Crystal  Symmetry  Theory  Remark  Highest zone-center phonon [cm-1]  experiment
AgAlSeS  I2₁2₁2₁  r²SCAN  without LO-TO splitting  430  -
Ag₃HfF₇  Cm  r²SCAN  without LO-TO splitting  555  -
Ba4SnAs4  P42/nmc  r2SCAN+rVV10  without LO-TO splitting  215  -
KAsO3  P-1  r²SCAN  without LO-TO splitting  961  -
Li₅NbO₅  C2/m  r²SCAN  without LO-TO splitting  737  -
Ca2YW2O8(AsO4)  I41/a  r²SCAN  without LO-TO splitting  938  -
BaErFe₄O₇  C2  r2SCAN+U  has imaginary modes; without LO-TO splitting  646  -
α-BiB₃O₆  -  r²SCAN  without LO-TO splitting  1476  highest zone-centre phonon = 1484 cm⁻¹ (single crystal, 300 K, polarized infrared reflectivity)
BaSrGeS4  P21/m  r2SCAN+rVV10  has imaginary modes; without LO-TO splitting  416  -
GeO  Pbcm  r2SCAN+rVV10  has imaginary modes; without LO-TO splitting  569  -
Ba₂GeSe₂S₂  P2₁/m  r2SCAN+rVV10  without LO-TO splitting  401  -
Ba3WO6  P-1  r²SCAN  without LO-TO splitting  796  -
Ta₃S₂  Aem2  r²SCAN  without LO-TO splitting  393  -
AgAlTeS  I212121  r2SCAN+rVV10  has imaginary modes; without LO-TO splitting  422  -
Na₂Ti₃Cl₈  C2/m  r2SCAN+U  without LO-TO splitting  278  -
Ba3Ge6O12N2  P-3  r²SCAN  without LO-TO splitting  865  -
CoInGa₂O₆  C2/c  r2SCAN+U  without LO-TO splitting  724  -
TiGeF6  Fm-3m  r2SCAN+U  has imaginary modes; without LO-TO splitting  619  -
Dy₂Se₃  Pnma  r²SCAN  without LO-TO splitting  208  -
Ho3TaO7  C2221  r²SCAN  without LO-TO splitting  898  -
Sc₂CrVO₆  R3  r2SCAN+U  without LO-TO splitting  663  -
MnRh₂TeO₈  P2/m  r2SCAN+U  has imaginary modes; without LO-TO splitting  731  -
MgH₂Se₂O₈  P2₁/c  r²SCAN  without LO-TO splitting  3200  -
Y₃RuO₆  R-3  r²SCAN  without LO-TO splitting  658  -